Formula  Space group  experiment  Theory  Bulk modulus B_0 [GPa]
barium lanthanum gold sulfide BaLaAuS3  Cmcm  -  r2SCAN+rVV10  55
Y-Ni-Cu compound Y3Ni6Cu2  Im-3m  -  r2SCAN  115
Pd-Cu-Al compound Pd4Cu5Al  P-1  -  r2SCAN+rVV10  179
tantalum vanadium carbide Ta5VC6  C2/m  -  r2SCAN+rVV10  320
cadmium beryllium sulfide Cd3BeS4  I-42m  -  r2SCAN+rVV10  71
scandium iridium telluride Sc7Ir2Te2  Imm2  -  r2SCAN  85
Sc4HfN4  I4/m  -  r2SCAN+rVV10  183
sodium zirconium telluride NaZr4Te8  R-3m  -  r2SCAN  19
Nd-Co-Ga compound NdCo4Ga  P6/mmm  -  r2SCAN  126
lithium zirconium bromide Li2ZrBr6  P-31m  -  r2SCAN+rVV10  17
Co-Be compound CoBe  Pm-3m  -  r2SCAN  208
Bi16Ge16IrTe47  Cm  -  r2SCAN+rVV10  26
hafnium titanium nitride Hf2TiN2  P6_3mc  -  r2SCAN  208
indium aluminum antimonide InAl2Sb3  Cc  -  r2SCAN  52
MoZn7Ge8As12P4  P1  -  r2SCAN  73
Ba4Ru3O10  Cmce  bulk modulus 113.3 GPa (X-ray diffraction to 5.4 GPa)  r2SCAN  108
titanium boride Ti5B6  Cmmm  -  r2SCAN  226
tantalum gold sulfide Ta5AuS  F-43m  -  r2SCAN  199
lutetium titanium oxide Lu2TiO5  Pnma  -  r2SCAN  156
Al2SiTe  C2/m  -  r2SCAN  28
scandium molybdenum oxide Sc3MoO6  Ia-3  -  r2SCAN+U  187
NaV2O4  Pnma  -  r2SCAN+U  156
As3Te4  R-3m  -  LDA  62
SrTiSi2O7  P2_1/c  -  r2SCAN+rVV10  125